{"compound": "cubic lutetium dihydride", "system": "(110) facet, 3.5 Å film", "method": "revPBE+D3(BJ)", "remark": "doubtful: it includes the strain energy of another functional's geometry", "surface energy σ [J m-2]": 1.58}
{"compound": "zinc-blende indium arsenide", "system": "Ga-for-In substitution, 1 in 16", "method": "r2SCAN+rVV10", "remark": "doubtful: it includes the strain energy of another functional's geometry", "ΔE_sub [eV]": -0.04}
{"compound": "TiMoN2", "space_group": "P-6m2", "method": "GGA-PBE", "Debye temperature Θ_D from the average sound velocity [K]": 832.7}
{"compound": "B2Nb2SO7", "space_group": "Cm", "method": "DFT-LDA", "remark": "doubtful: it includes the strain energy of another functional's geometry", "E_form [eV per atom]": -2.55}
{"compound": "LiFeN", "space_group": "P63mc", "system": "(11-20) facet, 8.8 Å film", "method": "BLYP", "remark": "doubtful", "WF [eV]": 3.16}
{"compound": "zinc germanium nitride (ZnGeN2)", "space_group": "R3m", "system": "(11-20) facet, 8.0 Å film", "method": "GGA-PBEsol", "calculated band gap [eV]": 0.43, "expt.": "bulk ZnGeN2 (Pna21): band gap = 3.3 eV (approximate value)"}
{"compound": "Zr3Ta2C5", "space_group": "C2/m", "system": "neutral vacant Zr site (site 2 of 2), 30-atom cell", "method": "r2SCAN meta-GGA", "mean radial displacement of the defect's first coordination shell (positive outward) [Å]": 0.081, "maximum change in position of a host atom [Å]": 0.082}
{"compound": "GaAlSb2", "space_group": "Pmc21", "method": "GGA-PBE", "unit-cell parameter a [Å]": 4.397, "b-axis length [Å]": 7.579, "lattice constant c [Å]": 7.226, "volumetric mass density [g/cm3]": 4.692, "average distance from each atom to its closest neighbor [Å]": 2.689, "minimum distance between any two atoms [Å]": 2.686}
{"compound": "wurtzite ZnS", "space_group": "P63mc", "system": "(10-10) surface, 13.3 Å film", "method": "PET-OMat-S (machine-learned potential)", "surface energy σ [J m-2]": 0.38}
{"compound": "inverse Heusler Mn2RuSi", "space_group": "F-43m", "system": "neutral vacant Si site, 32-atom cell", "method": "GGA-PBE", "remark": "doubtful", "average DOS within approximately ±0.4 eV of the Fermi level [states/eV per atom]": 0.609, "electron spin polarization in an energy window around E_F [%]": 81.12, "total magnetization of the cell [μB]": 12.13, "maximum site-projected spin moment [μB]": 2.965}
{"compound": "vacancy-ordered double perovskite cesium hexachloroplumbate(IV)", "method": "PBE0@PBE", "calculated minimum direct band gap [eV]": 3.276}
{"compound": "Na2CuTiS4", "space_group": "P-6m2", "method": "DFT-LDA", "average DOS within approximately ±0.4 eV of the Fermi level [states/eV per atom]": 0.558}
{"compound": "Al4PAs3", "space_group": "Pmm2", "method": "GGA-PBE", "unit-cell parameter a [Å]": 4.017, "b-axis length [Å]": 8.037, "lattice constant c [Å]": 5.670}
{"compound": "HfMoN2", "space_group": "P-6m2", "method": "PET-OMat-S (machine-learned potential)", "compression modulus [GPa]": 298}
{"compound": "In2Y3Al3N8", "space_group": "Pm", "method": "GGA-PBE", "average volume per atom [Å³ per atom]": 14.4}
{"compound": "copper (Cu)", "space_group": "Fm-3m", "system": "Zn substitutional, 1 in 27", "method": "GGA-PBEsol", "remark": "doubtful: it includes the strain energy of another functional's geometry", "ΔE_sub [eV]": -0.21}
{"compound": "Ru2Cu3Al5", "space_group": "C2/m", "system": "(110) facet, 4.0 Å film", "method": "GGA-PBEsol", "surface energy σ [J m-2]": 1.99}
{"compound": "TiWAl6", "space_group": "C2/m", "system": "neutral antisite Ti on the Al sublattice (next to 8 Al, 1 Ti and 3 W), 24-atom cell, from the pure elements", "method": "GGA-PBE", "E_form [eV]": 0.78}
{"compound": "2H-WSSe", "system": "two-dimensional structure, 1 layer", "method": "DFT-LDA", "remark": "doubtful", "m_h* (harmonic average over directions) [m₀]": 2.716}
{"compound": "GaAl2PSb2", "space_group": "Cm", "method": "HSE06 hybrid DFT", "calculated band gap [eV]": 1.40}
{"compound": "MgAg2", "space_group": "C2/m", "system": "(110) facet, 11.9 Å film", "method": "DFT-LDA", "WF [eV]": 4.09}
{"compound": "1T-TiSe2", "space_group": "P-3m1", "method": "PBE+D3(BJ)", "average volume per atom [Å³ per atom]": 20.5, "expt.": "volume = 21.80 Å³/atom (diffraction)"}
{"compound": "GeSi7", "space_group": "R3m", "method": "GGA-PBEsol", "calculated largest gap near E_F [eV]": 0.427, "calculated occupied-unoccupied gap [eV]": 0.427}
{"compound": "Ga4Te2SeS", "space_group": "Pm", "system": "two-dimensional structure, 2 layers", "method": "HSE06@PBE", "remark": "doubtful", "E_vac − E_CBM [eV]": 4.01}
{"compound": "NaLiNb2O6", "space_group": "R3", "method": "DFT-LDA", "remark": "doubtful: it includes the strain energy of another functional's geometry", "E_form [eV per atom]": -2.86}
{"compound": "Pb3GeSSeTe2", "space_group": "Pmm2", "method": "SevenNet-l3i5 (machine-learned potential)", "maximum phonon frequency at Γ (simulation cell) [cm⁻¹]": 170.3}
{"compound": "WMoO6", "space_group": "Pm", "method": "vdW-DF-C09", "E_form [eV per atom]": -2.15}
{"compound": "rhombohedral BiAlO3", "space_group": "R3c", "system": "(11-20) surface, 5.4 Å film", "method": "GGA-PBEsol", "average distance from each atom to its closest neighbor [Å]": 1.866, "separation of the film's two opposite outermost atomic planes [Å]": 3.821, "minimum distance between any two atoms [Å]": 1.753}
{"compound": "monoclinic hafnium oxide", "system": "(001) facet, 10.5 Å film", "method": "DFT-LDA", "E_vac − E_CBM [eV]": 3.31, "expt.": "HfO2 (phase not stated): electron affinity = 2.5 eV"}
{"compound": "InGaS3", "space_group": "R32", "system": "(10-10) surface, 5.5 Å film", "method": "GGA-PBE", "valence band maximum below the vacuum level [eV]": 6.39}
{"compound": "hexagonal molybdenum phosphide", "system": "(11-20) facet, 11.3 Å film", "method": "GGA-PBEsol", "average DOS within approximately ±0.2 eV of the Fermi level [states/eV per atom]": 0.697}
{"compound": "Ag3Sb", "space_group": "Pmm2", "system": "Zn substituting for Ag (site 3 of 3), 1 in 24", "method": "PET-OMat-S (machine-learned potential)", "ΔE_sub [eV]": 0.13}